Calculated properties

According to DD-r²SCANH, CaTe (P63/mmc) has a computed energy band gap of 2.87 eV. Experiment gives CaTe (Fm-3m) an optical gap of 4.1 eV.
At the SG4 level, ScZr2MgN (P4/mmm) (remark: without LO-TO splitting) shows a highest-frequency Γ mode without LO–TO splitting of 530 1/cm.